Mg2SnO3 [Immm] by DFT (PBE) -> calculated E_g 0.00 eV
SrPbTi2O6 [Fm-3m], using the BaSrTi2O6 cell parameters by DFT (PBEsol) -> calculated E_g 1.90 eV; vs lab value: Pb0.5Sr0.5TiO3 (alloy): optical gap = 3.55 eV (film)
SrHgPBr [Pmm2], uniaxial strain ∥ [001]: +2% by GW (G0W0@LDA) -> calculated E_g 2.11 eV
Lu2InGaSe6 [P-6m2], at p = 1.5 GPa by DFT (PBEsol) -> calculated E_g 0.00 eV
CdHgZn2S4 [P3m1] by HSE06@PBE -> calculated E_g 1.62 eV
LaSc2SbO6 [R32] by DFT (PBE) -> calculated E_g 1.18 eV
Sn2Ge2Se3Te [Pm] by DFT-LDA -> calculated E_g 0.23 eV
W2MoSi6 [C222] by PBE0 -> calculated E_g 1.02 eV
pyrite-type SiO2 [Pa-3], at 8 GPa by HSE06@PBE -> calculated E_g 6.42 eV; vs lab value: SiO2 (amorphous, fused silica) at ambient pressure: band gap = 9.0 eV (298 K)
magnesium metagermanate (MgGeO3) [C2/m] by HSE06@PBE -> calculated E_g 4.45 eV; vs lab value: MgGeO3 (Pbca): optical gap = 5.68 eV (polycrystal, 295 K, diffuse reflectance)
GaB2N2P [P3m1], at p = 10 GPa by DFT-LDA -> calculated E_g 0.40 eV
AgAl3 [C2/m], initialized in the P-1 phase by r2SCAN meta-GGA -> calculated E_g 0.00 eV
HfTi3O8 [P2] by GW (G0W0@PBEsol) -> calculated E_g 4.47 eV
TiCoTe4 [P2/m] by DFT-LDA -> calculated E_g 0.00 eV
AgYS2 [R-3m], using the KYS2 cell parameters by GLLB-SC -> calculated E_g 2.75 eV
β-germanium(IV) nitride [P6_3/m], uniaxial strain ∥ [0001]: +2% by HSE06@PBE -> calculated E_g 3.12 eV
SnMo3Te8 [Pmm2] by HSEsol -> calculated E_g 0.00 eV
Si4GeSn3 [Cm], ε_biax = +2.4% in the (001) plane, all other strains zero by DFT (PBE) -> calculated E_g 0.00 eV
Cd2SeTe [Cm] by r2SCAN meta-GGA -> calculated E_g 0.83 eV
zinc tin trioxide (ZnSnO3) [Pnma] by r2SCANh -> calculated E_g 2.53 eV; vs lab value: ZnSnO3 (R-3): band gap = 3.7 eV (powder, optical absorption)
Al2PAs [P-4m2], +1.5% [001]/[110] shear strain by WC -> calculated E_g 1.32 eV
LiNbO3 [R3c] by HSE06@PBE -> calculated E_g 5.49 eV; vs lab value: optical gap = 3.81 eV (powder, direct allowed Tauc fit, UV-Visible Tauc plot)
WMoS4 [P-6m2], +1.2% biaxial strain in the (0001) plane by r2SCAN meta-GGA -> calculated E_g 0.77 eV; vs lab value: unstrained WMoS4 (alloy, P63/mmc): band gap = 1.4 eV (photoluminescence at ambient conditions)
RbAuBr4 [P21/c] by HSE06@PBE -> calculated E_g 2.56 eV
Cd2AsBr [P3m1], ε_biax = +1% in the (0001) plane, all other strains zero by HSE06 hybrid DFT -> calculated E_g 0.00 eV
CsCl-type LaHg [Pm-3m] by PBEsol+D3(BJ) -> calculated E_g 0.00 eV
SnPtS2Se2 [P2/m] by r2SCAN+rVV10 -> calculated E_g 0.97 eV
BiTaSe4 [Cm] by r2SCAN meta-GGA -> calculated E_g 0.00 eV
BaPbZr2O6 [Amm2] by DFT (PBEsol) -> calculated E_g 3.28 eV
PtHgO2 [P21/c], +1% uniaxial strain along [010] by DFT (PBE) -> calculated E_g 0.41 eV
AlGaAs2 [Cm], Cm order with 44% unlike pairs by HSE06 hybrid DFT -> calculated E_g 1.72 eV
Zn2SSe [P3m1], +3% [11-20] uniaxial strain, lateral dimensions fixed by HSE06@PBE -> calculated E_g 2.32 eV